Within OFR2, Au4BC (space group P4/mmm) is found to have a ΔEf of 1.06 eV per atom. Within OFR2, orthorhombic Zr₃InB₄ (space group Pmmm, no. 47) is found to have a ΔEf of -0.79 eV per atom. orthorhombic CoNiGe₂ (space group Pmc2₁, no. 26) was studied in HSE06, where its D(E) averaged from about 0.2 eV below to about 0.2 eV above EF equals 0.134 states/eV per atom. tetragonal BaS₃ (space group P4̄2₁m, no. 113) was studied in GGA-PBEsol (remark: without LO-TO splitting), where its top zone-centre optical mode equals 458 1/cm. orthorhombic ZrPSe (space group Immm, no. 71) was studied in LDA, where its ΔEf equals -1.28 eV per atom. rhombohedral MgGeS₃ (space group R3̄, no. 148) was studied in r²SCAN, where its harmonic average of the effective mass of holes over crystal directions equals 0.693 m₀. Within DD-r2SCANH, CsCaScF6 (space group P-6) is found to have a calculated smallest direct gap of 11.18 eV. Within MACE-MPA-0 (machine-learned potential), Hf2CSn (space group R-3m) is found to have a ΔEf of -0.80 eV per atom. monoclinic RbTaSCl₄ (space group C2, no. 5) (biaxially strained by -1% in the (010) plane) was studied in GGA-PBEsol, where its calculated band gap Eg equals 2.31 eV. Within LDA, rhombohedral AgInTe₂ (space group R3̄m, no. 166) (at the lattice parameters of AgBiTe₂) (remark: doubtful) is found to have a D(E) averaged from about 0.2 eV below to about 0.2 eV above EF of 0.572 states/eV per atom. Within LDA, NiAs-type MgTe (biaxially strained by +1.5% in the (112̄0) plane) is found to have a volume of 26.1 A^3/atom. When unstrained MgTe (P63mc) is measured, the volume is 32.42 Å³/atom (diffraction). hexagonal Ti₂NbC₂Si (space group P6₃mc, no. 186) was studied in r²SCAN, where its calculated band gap Eg equals 0.00 eV. rhombohedral ZrTiAs₂ (space group R3̄m, no. 166) was studied in PET-OMat-S (machine-learned potential), where its ΔEf equals -0.95 eV per atom. Within GGA-PBEsol, trigonal LaRuBiO₆ (space group P312, no. 149) is found to have a bulk modulus B0 of 124 GPa. rhombohedral HfSnS₂ (space group R3̄m, no. 166) was studied in HSE06, where its calculated band gap Eg equals 0.00 eV. Within LDA, monoclinic Cd₂SnSe₂Te (space group C2/m, no. 12) is found to have a volume of 24.7 A^3/atom. Within HSE06, rhombohedral Cs₂Rb₂BeAsP (space group R3m, no. 160) is found to have a ΔEf of -0.42 eV per atom. Within r²SCAN, tetragonal Co₃GaAl₂ (space group P4/mmm, no. 123) is found to have a D(E) averaged from about 0.2 eV below to about 0.2 eV above EF of 0.463 states/eV per atom. BaBi2S3O3 (space group Cm) was studied in SevenNet-0 (machine-learned potential), where its Debye temperature from elastic constants equals 193.8 K. Within LDA, B2 RhGa (space group Pm-3m) is found to have a D(E) averaged from about 0.2 eV below to about 0.2 eV above EF of 0.424 states/eV per atom, an average electron speed at the Fermi level of 4.686 10⁵ m/s, a direction-averaged Drude plasma frequency of 5.279 eV and a (ρλ)_avg over directions of 13.81 10⁻¹⁶ Ω m². Within GGA-PBEsol, tetragonal Rh₃Pt₃Au₂Zn₄ (space group I4/mmm, no. 139) is found to have a D(E) averaged from about 0.4 eV below to about 0.4 eV above EF of 0.722 states/eV per atom. rhombohedral SnPb₄Se₂Te₃ (space group R3m, no. 160) was studied in BLYP (remark: doubtful: it includes the strain energy of another functional's geometry), where its ΔEf equals -0.41 eV per atom. ZnHfN2 (space group R-3m) was studied in GGA-PBEsol, where its ΔEf equals -1.02 eV per atom. Within GGA-PBEsol, cubic PtTe₂ (space group Fd3̄m, no. 227) is found to have a bulk modulus B0 of 32 GPa. In2C3N6 (space group C2/m) was studied in GGA-PBEsol, where its volume equals 11.5 A^3/atom. BaMgAgBi (space group F-43m) was studied in GGA-PBEsol, where its D(E) averaged from about 0.2 eV below to about 0.2 eV above EF equals 0.206 states/eV per atom, its average electron speed at the Fermi level equals 5.299 10⁵ m/s, its Voigt–Reuss–Hill shear modulus equals 6.65 GPa, its Young's modulus (Voigt–Reuss–Hill average) equals 18.86 GPa, its elastic stiffness coefficient c11 equals 62.36 GPa and its elastic stiffness coefficient c12 equals 26.70 GPa. Within r2SCAN+D3(BJ)+SOC, Pd3TeS3Se2 (space group Cm) (remark: doubtful: the average over energy may be far from the value at the Fermi level itself, and can even change the other way) is found to have a D(E) averaged from about 0.2 eV below to about 0.2 eV above EF of 0.378 states/eV per atom. Within GGA-PBEsol, cubic TiMnRhSi (space group F4̄3m, no. 216) is found to have an electron effective mass m* of 0.54 m₀. rhombohedral V₂C (space group R3̄m, no. 166) was studied in HSE06, where its calculated band gap Eg equals 0.00 eV. Experiment gives VC0.5 (alloy, orthorhombic, Pbcn) a band gap of 0 eV (a metal, no gap). Within GW (G0W0@r2SCAN), Ga2TeSe (space group P-6m2) (-1.2% uniaxial strain along [11-20]) is found to have a calculated band gap Eg of 1.44 eV. In experiments on GaTe0.5Se0.5 (alloy, monoclinic, C2/m), the band gap is 1.8 eV (nanostructure, photoluminescence). Within GGA-PBEsol, trigonal Zr₃Ru₂NbN₆ (space group P3m1, no. 156) is found to have a ΔEf of -1.06 eV per atom. Within r²SCAN, orthorhombic Pb₃Ge₅ (space group Amm2, no. 38) is found to have a calculated band gap Eg of 0.00 eV.